cubic LiMgGe (No. 216); r2SCAN; net spin moment 0.0 μ_B/atom
rhombohedral Li2PdH (No. 166); phonons alone in r2SCAN, at 300 K; electron MFP at 300 K from r²SCAN 36.7 nm
tetragonal LiCrSe2 (No. 141); HSE06; theoretical Eg 0.0 eV
tetragonal LaBe2Ga2 (No. 139); PBEsol; mass per unit volume 5.95 g cm⁻³; electronic density of states at the Fermi level N(EF) 0.27 per eV per atom
hexagonal TlMo3Te3 (No. 176); a learned potential, at 300 K with vibrations, on a structure that the potential relaxed and DFT didn't; finite-temperature volume V at 300 K (MLIP, vibrations included) 25.35 A^3/atom; vs experimental value: volume 25.20 Å³/atom (diffraction)
orthorhombic NaScTi2O6 (No. 31); HSE06, of the electrons alone, at long wavelengths; birefringence Δn 0.102; refractive index (RI) 2.268
orthorhombic BaHf2GeS6 (No. 26); r2SCAN; mass per unit volume 5.19 g cm⁻³; E_compound − E_competing phases 39 meV/atom; atomisation energy per atom 5.28 eV/atom
monoclinic TlAlV2O8 (No. 12); r2SCAN; high-frequency relative permittivity 4.28; lowest zone-center optical phonon frequency 100 cm^-1; highest zone-centre phonon wavenumber with the longitudinal-optical (LO) correction 1037 cm^-1; lowest IR-active phonon frequency 100 cm^-1; static birefringence 0.71
β-BaCu2S2, gap: HSE06, wavelength: 589, thickness: 500; r2SCAN; theoretical Kane energy parameter of the lowest vertical band-to-band transition 1.53 eV
Tl2Se3Cl2 (C2); G0W0 from r2SCAN (with r2SCAN's spin-orbit coupling added); theoretical min. direct gap (G0W0, incl. SOC) 3.03 eV; theoretical offset of the smallest direct gap above the band gap in G0W0 with SOC 0.41 eV
monoclinic CuTeI (No. 14); r2SCAN+rVV10; electron effective mass m* 0.52 mₑ
orthorhombic Na3Pt4B2 (No. 38); PBEsol; net spin moment 0.0 μ_B/atom
tetragonal MgBeCl4 (No. 82); time-dependent LDA; main EELS peak energy (TDDFT) 20.3 eV
rhombohedral RaSrNH (No. 166); G0W0 with spin-orbit coupling; theoretical Eg 2.4 eV
tetragonal KB5C (No. 99); an optimally tuned hybrid; theoretical Eg 2.0 eV
monoclinic Bi2S2IBr (No. 11); HSE06+D3; theoretical Eg 1.8 eV
PbBeGeO4 (Cm); r2SCAN; net spin moment 0.0 μ_B/atom
tetragonal Ag2Se (No. 141); HSE06; average volume per atom 23 A^3/atom; vs experimental value: Ag2Se (P212121): volume 19.86 Å³/atom (290 K, diffraction)
hexagonal Sc6IrTe2 (No. 189); r2SCAN; mass per unit volume 5.98 g cm⁻³; E_compound − E_competing phases 8 meV/atom; atomisation energy per atom 4.89 eV/atom; electronic density of states at the Fermi level N(EF) 0.93 per eV per atom
hexagonal Zr5SiBi3 (No. 193); r2SCAN+rVV10; formation energy -0.6 eV/atom
NbO2 (P21/c); r2SCAN; formation energy -2.8 eV/atom; vs experimental value: NbO2 (I41/a): formation enthalpy -796.2 kJ/mol (298 K)
monoclinic FePSe (No. 14); r2SCAN; average volume per atom 15 A^3/atom
DyPd2Ga (Fm-3m); r2SCAN (remark: 4f moments left out); net spin moment 0.0 μ_B/atom
cubic CsCdBi (No. 198); PBE; mass per unit volume 5.61 g cm⁻³; E_compound − E_competing phases 14 meV/atom; atomisation energy per atom 1.64 eV/atom